When Tl2BaO2 (R-3m, rhombohedral) is calculated with rev-vdW-DF2, the net magnetization is 0.00 Bohr magnetons per atom. We ran r2SCAN+rVV10 on MgSi16As20 (C2/m, monoclinic) and found that its net magnetization is 0.00 Bohr magnetons per atom. When Ir2SnSi2 (I4/mmm) is calculated with r2SCAN+rVV10, the net magnetization is 0.00 Bohr magnetons per atom. We ran r2SCAN+rVV10 on Ba3SnSi3Se (Pnma, orthorhombic) and found that its net magnetization is 0.00 Bohr magnetons per atom. When K2LiVSe4 (Fddd) is calculated with r2SCAN+rVV10, the net magnetization is 0.00 Bohr magnetons per atom. When Ba2MgH2S2 (I4/mmm, tetragonal) is calculated with HSE06, the net magnetization is 0.00 Bohr magnetons per atom. When Ce2Y2FeCo3Si4 (Cmm2, orthorhombic) is calculated with r2SCAN (remark: the magnetic order is undecided), the net magnetization is 0.00 Bohr magnetons per atom. We ran r2SCAN+rVV10 on LaBi4CrV5W3O32 (P1, triclinic) and found that its net magnetization is 0.00 Bohr magnetons per atom. When CsHf15N18 (P-62m, hexagonal) is calculated with r2SCAN+rVV10, the net magnetization is 0.00 Bohr magnetons per atom. We ran r2SCAN+U on Sc7IrMo8O32 (C2/m, monoclinic) and found that its net magnetization is 0.00 Bohr magnetons per atom. We ran r2SCAN on Ni3Pd (P4/mmm, tetragonal) and found that its net magnetization is 0.64 Bohr magnetons per atom. Experimentally, Ni0.75Pd0.25 (alloy, Fm-3m) has a saturation moment per atom of 0.59 μB. We ran r2SCAN on HgMoO4 (C2/c) and found that its net magnetization is 0.00 Bohr magnetons per atom.